First-principles data

Cs$_{2}$SeBr$_{6}$ (cesium hexabromoselenate(IV)) (Fm$\bar{3}$m), +1.2% strain applied along the [111] axis by r2SCAN → calculated E$_{g}$^dir 2.347 eV
antifluorite dilithium selenide (Fm$\bar{3}$m), +1.5% biaxial strain parallel to (110) by GW (G0W0 from PBE) → calculated E$_{g}$^dir 4.797 eV
alpha-quartz SiO2 (P3221) by r2SCAN → calculated E$_{g}$^dir 6.752 eV; vs experimental value: SiO2 (P42/mnm): optical gap = 8.75 eV (single crystal, 290 K, optical absorption threshold)
perovskite potassium tantalum oxide, -1% biaxial strain parallel to (001) by GW (G0W0 from PBE) → calculated E$_{g}$^dir 3.901 eV; vs experimental value: unstrained KTaO3 (Pm-3m): smallest direct gap = 4.15 eV (295 K, spectroscopic ellipsometry)
Na2HOI (Pnma) by PBEsol → calculated E$_{g}$^dir 3.390 eV
titanium platinum sulfide TiPtS$_{4}$ (P2/m) by PBE → calculated E$_{g}$^dir 0.345 eV
Ga$_{2}$AlBN$_{4}$ (P3m1) by GW (G0W0 from PBE) → calculated E$_{g}$^dir 3.709 eV
AlBN$_{2}$ (Pmc2$_{1}$) by HSE06@PBE → calculated E$_{g}$^dir 6.081 eV
SnGe$_{3}$Si$_{2}$N$_{8}$ (Imm2) by HSE06@PBE → calculated E$_{g}$^dir 3.524 eV
cubic strontium dichloride, [110]–[001] shear strain: +2.25% by PBE → calculated E$_{g}$^dir 5.516 eV; vs experimental value: unstrained SrCl2 (Fm-3m): band gap = 7.5 eV
Sr$_{2}$Ca$_{2}$As$_{2}$O (Imm2) by r2SCAN → calculated E$_{g}$^dir 1.573 eV
ordered AlP$_{0.5}$Sb$_{0.5}$ (R3m), +2% biaxial strain parallel to (0001) by HSE06@PBE → calculated E$_{g}$^dir 0.932 eV
Rb$_{2}$Mg$_{8}$YLuSb$_{8}$ (C2/m), +2% biaxial strain parallel to (001) by r²SCAN0 → calculated E$_{g}$^dir 1.800 eV
GaAl$_{3}$B$_{2}$As$_{6}$ (Cm) by HSEsol → calculated E$_{g}$^dir 0.986 eV
hafnium tin sulfide HfSnS$_{4}$ (P$\bar{4}$m2) by LAK (remark: doubtful: the gap is so narrow that the bands may be crossed or inverted) → calculated E$_{g}$^dir 0.189 eV
GaS (gallium monosulfide) (R3m), +2.4% strain applied along the [0001] axis by PBE → calculated E$_{g}$^dir 1.808 eV; vs experimental value: unstrained GaS (P63/mmc): smallest direct gap = 2.92 eV (modulated reflectance at room temperature)
BiI$_{3}$ (bismuth iodide), ultrathin sheet by r2SCAN → calculated E$_{g}$^dir 3.049 eV
fluorite TiO2 (Fm-3m) by HSE06 → calculated E$_{g}$^dir 3.331 eV; vs experimental value: TiO2 (anatase, I41/amd): smallest direct gap = 3.5 eV
half-Heusler lithium zinc phosphide, at the lattice parameters of LiZnAs by HSE06 → calculated E$_{g}$^dir 2.268 eV
ordered ZnS$_{0.5}$Se$_{0.5}$ (P3m1), +1% biaxial strain parallel to (0001) by HSE06 → calculated E$_{g}$^dir 2.526 eV
CuAu-I ordered InGaAs2 (P-4m2) by r2SCAN → calculated E$_{g}$^dir 0.289 eV; vs experimental value: Ga0.5In0.5As (alloy, F-43m): band gap = 0.72 eV (polycrystal, 300 K, direct, n = 5e16 to 2.5e18 cm-3, photoconductivity)
CdZn3O4 (P-4m2) by GW (G0W0 from PBEsol) → calculated E$_{g}$^dir 1.023 eV; vs experimental value: CdZn3O4 (alloy, P63mc): band gap = 2.46 eV (film, near-band-edge luminescence)
PbSnSTe (R3m), +2.4% biaxial strain parallel to (11$\bar{2}$0) by revPBE → calculated E$_{g}$^dir 0.524 eV
tetragonal AgI (P4/nmm), +3% biaxial strain in the (001) plane by r²SCAN0 → calculated E$_{g}$^dir 3.227 eV; vs experimental value: unstrained AgI (wurtzite, P63mc): band gap = 2.8 eV (300 K)
Mg2CdZnO4 (Pm) by HSE06@PBE → calculated E$_{g}$^dir 2.765 eV
willemite-II trisilicon tetranitride by PBE0 → calculated E$_{g}$^dir 6.382 eV; vs experimental value: Si3N4 (c (cubic), Fd-3m): band gap = 4.8 eV
In$_{2}$GaPAs$_{2}$ (P3m1), +1% strain applied along the [0001] axis by HSEsol → calculated E$_{g}$^dir 0.560 eV
GeBiInTe$_{4}$, ultrathin sheet, +2.4% uniaxial strain along the shortest lattice vector, other dimensions fixed by PBE (remark: doubtful: the gap is so narrow that the bands may be crossed or inverted) → calculated E$_{g}$^dir 0.720 eV
ZrS$_{2}$ (zirconium(IV) sulfide), ultrathin sheet, uniaxial strain ε$_{xx}$ = -1.5%, x ∥ shortest lattice vector by HSE06 → calculated E$_{g}$^dir 2.382 eV
cubic zinc(II) selenide, biaxially strained by +3% in the (111) plane, cell otherwise fixed by PBE+D3(BJ) → calculated E$_{g}$^dir 1.001 eV; vs experimental value: unstrained ZnSe (F-43m): band gap = 2.67 eV (300 K, direct)
CaF2 (Fm-3m), +2.4% biaxial strain in the (001) plane by GW (G0W0 from PBE) → calculated E$_{g}$^dir 10.51 eV; vs experimental value: unstrained CaF2 (fluorite, Fm-3m): smallest direct gap = 11.7 eV (single crystal, Γ15-Γ1 interband transition, above exciton peak, reflection spectra)
Li2BaTa2O7 (I4/mmm), -1.5% uniaxial strain along [110] by PBE0@PBE → calculated E$_{g}$^dir 4.979 eV